indium monobismuthide in No. 129; LDA (remark: doubtful: the k-mesh, or the interpolation on it, may be too coarse); D(E) averaged from about 0.2 eV below to about 0.2 eV above EF: 0.271 states/eV per atom; mean Fermi velocity ⟨vF⟩: 6.763 10⁵ m/s
As4S3 in R-3m; r2SCAN+D4 (remark: doubtful: the gap is so narrow that the bands may be crossed or inverted); computed Eg: 0.09 eV
ZrRuSi in No. 189; r2SCAN; atomic volume: 15.9 Å³/atom; vs experiment: volume = 15.78 Å³/atom (diffraction)
Co4PtNi in No. 25; PBEsol; atomic volume: 11.3 Å³/atom